With PBE+D3(BJ), we obtain for Sb_Te in ordered PtS0.5SeTe0.5 in Pm, no. 6 (1 in 4) a length of lattice vector a of 4.909 Å, a length of lattice vector b of 3.790 Å, a unit-cell edge length c of 6.560 Å, a mean distance between the dopant and its 3 nearest neighbours of 2.666 Å and a relative change in mean atomic volume of -0.410 %. Calculations on Mn2 Sb1 Te5 V1 in P3m1, no. 156 with PBE+D3(BJ) yield a length of lattice vector a of 4.017 Å, a unit-cell edge length c of 16.27 Å, a volumetric mass density of 6.726 g/cm^3, an average nearest-neighbor distance of 2.817 Å and a mean interlayer spacing ⟨d⟩ of 16.27 Å. With PBE+D3(BJ), we obtain for As substituting for Te in InTe in P63/mmc (25% As) a length of lattice vector a of 4.287 Å, a unit-cell edge length c of 16.84 Å, a mean distance between the dopant and its 3 nearest neighbours of 2.639 Å and a relative change in mean atomic volume of -5.441 %. Calculations on Te substituting for I in NbSbI in P-6m2 (12.5% Te) with rev-vdW-DF2 yield a length of lattice vector a of 3.472 Å, a unit-cell edge length c of 14.65 Å, a mean distance between the dopant and its 3 nearest neighbours of 2.778 Å and a relative change in mean atomic volume of 0.168 %. Calculations on In2 N4 Sc1 Y1 in R-3m, no. 166 with DFT-PBE yield a length of lattice vector a of 3.363 Å and a unit-cell edge length c of 31.92 Å. As measured, YVO4 (I41/a) has a = 5.04, c = 11.24 Å (powder, X-ray diffraction). As measured, YVO4 (I41/amd) has a density of 4.22 g/cm³ (298 K). Calculations on scheelite-type YVO4 in I41/a with DFT-PBE yield a length of lattice vector a of 5.066 Å, a unit-cell edge length c of 11.30 Å, a volumetric mass density of 4.668 g/cm^3, an average nearest-neighbor distance of 1.843 Å and an average distance between Y and its 8 nearest neighbours of 2.385 Å. With DFT-PBE, we obtain for S substituting for N in rock-salt HfN in Fm-3m (6.25% S) a length of lattice vector a of 4.594 Å, a mean distance between the dopant and its 6 nearest neighbours of 2.469 Å and a relative change in mean atomic volume of 3.099 %. With DFT-PBE, we obtain for Si_Al (site 1 of 2) in ordered Sc0.25Al0.75N in Pmm2, no. 25 (8.33% Si) a length of lattice vector a of 3.170 Å, a length of lattice vector b of 6.440 Å, a unit-cell edge length c of 4.494 Å, a mean distance between the dopant and its 4 nearest neighbours of 1.794 Å and a relative change in mean atomic volume of -1.008 %. With DFT-PBE, we obtain for P_O (site 4 of 5) in O4 Si1 Ti1 in C2, no. 5 (1 in 24) a length of lattice vector a of 9.601 Å, a length of lattice vector b of 5.186 Å, a unit-cell edge length c of 9.165 Å, a mean distance between the dopant and its 2 nearest neighbours of 2.245 Å and a relative change in mean atomic volume of 0.623 %. Calculations on ordered MoS0.5Se1.5 in P3m1, no. 156 with r2SCAN+D3(BJ) yield a length of lattice vector a of 3.268 Å and a unit-cell edge length c of 12.84 Å. With DFT-r2SCAN, we obtain for Ti2ZrCN2 in I4/mmm a length of lattice vector a of 3.149 Å, a unit-cell edge length c of 13.06 Å, a volumetric mass density of 5.821 g/cm^3, an average nearest-neighbor distance of 2.118 Å and a shortest interatomic distance d_min of 2.069 Å. With DFT-PBEsol, we obtain for ordered Sn0.3Si0.7 in R3m, no. 160 a length of lattice vector a of 4.077 Å and a unit-cell edge length c of 50.03 Å.